Computed values

| compound | symmetry | case | functional | remark | calculated band gap E_g [eV] | experimental value |
|---|---|---|---|---|---|---|
| MgKSb | P4/nmm | - | HSE06@PBE | - | 1.86 | - |
| Ga₂SeS | R3m | - | PBE+D3(BJ) | - | 1.01 | - |
| B2 CoAl | Pm-3m | - | AM05 | - | 0.00 | band gap = 0 eV (metallic, no gap) |
| alpha-quartz germania | - | - | PW91 | - | 3.43 | band gap = 6.6 eV (hexagonal, quartz type) |
| rock salt silver chloride | - | (0 0 1) surface, 11.2 Å thick film | PBE | - | 1.13 | bulk AgCl (Fm-3m): band gap = 3.25 eV (indirect) |
| face-centered cubic platinum | - | (1 1 0) surface, 8.4 Å thick film | LDA | - | 0.00 | bulk Pt (Fm-3m): band gap = 0 eV (a metal, no gap) |
| WTi | Cmmm | (1 0 0) surface, 7.8 Å thick film | r2SCAN+SOC | - | 0.00 | - |
| SnZn₄SiGe₂N₈ | P1 | - | PBE0@PBE | - | 3.74 | - |
| GaInPSb | R3m | (112̄0) surface, 8.6 Å thick film | PBE+D3(BJ) | - | 0.87 | - |
| zinc blende indium nitride | - | (1 1 0) surface, 10.6 Å thick film | PBEsol | - | 0.43 | bulk InN (zincblende, F-43m): band gap = 0.61 eV (direct) |
| PbI2 | - | sheet | r2SCAN+rVV10 | - | 2.95 | - |
| carbon | Fd3̄m | (1 1 1) surface, 10.3 Å slab, dangling bonds saturated with H | PBEsol | doubtful | 4.41 | bulk C (diamond, Fd-3m): band gap = 5.5 eV |
| W₂ZrHfN₄O₄ | Cm | - | HSE06@PBE | - | 2.38 | - |
| PtHfSe₃Te | Pm | two-dimensional structure, 2L | r2SCAN+rVV10 | doubtful: so small a gap may close between the k-points | 0.04 | - |
| Al₂AsP | P4̄m2 | - | PBE+D3(BJ) | - | 1.27 | - |
| lithium bismuthide | - | (0001)-oriented film, approximately 8 Å thick | HSE03 | - | 1.28 | - |
| Ni₂PtFe₃ | C2/m | (1 0 0) surface, 11.5 Å thick film | PBEsol | - | 0.00 | - |
| ditantalum nitride | P3̄1m | (101̄0) surface, 18.2 Å thick film | PBEsol | - | 0.00 | bulk Ta2N (phase not stated): band gap = 0 eV (metallic, no gap) |
| tetragonal iron(II) telluride | P4/nmm | two-dimensional structure, 4L | optB88-vdW | - | 0.00 | - |
| ZnMgO₂ | R3̄m | (101̄0) surface, 4.4 Å thick film | HSE06@PBE | - | 2.50 | Mg0.5Zn0.5O (alloy): band gap = 4.5 eV (film, metastable solid solution) |
| AgScP₂S₆ | P3̄1c | two-dimensional structure, 1-layer slab | HSE06 | - | 3.10 | - |
| indium phosphide | Cmc2₁ | - | optB86b-vdW | - | 0.45 | InP (phase not stated): band gap = 1.4 eV (at 0 or 4 K) |
| FeLiP | P4/nmm | (1 0 0) surface, 3.7 Å thick film | PBEsol | doubtful | 0.00 | - |
| 3C-gallium phosphide | - | - | LAK | - | 2.24 | band gap = 2.26 eV (300 K) |
| HgK₄P₂ | R3̄m | - | GW (G0W0@PBE) | - | 1.88 | - |
| ZrTiO4 | P2/c | (001) surface, 7.6 Å film | r²SCAN | - | 2.86 | bulk ZrTiO4 (alloy, Pbcn): band gap = 3.65 eV (diffuse reflectance at room temperature) |
| GaInSe₂ | R3m | - | PBE0@PBE | - | 1.56 | - |
| Pb₄InTe₅ | I4/mmm | (1 0 0) surface, 9.0 Å thick film | PBEsol | - | 0.00 | - |
| YGaSe3 | P3m1 | sheet, 2 layers | PBE+D3(BJ) | - | 0.00 | - |
| H₄CdZnO₄ | P2/m | two-dimensional structure, 1-layer slab | PBEsol+D3 | - | 2.66 | - |
| Co₂Rh | P3̄m1 | - | PBEsol | - | 0.00 | - |
| Si₂GeSn | R3m | (112̄0) surface, 6.1 Å slab, dangling bonds saturated with H | HSE06 | - | 2.14 | - |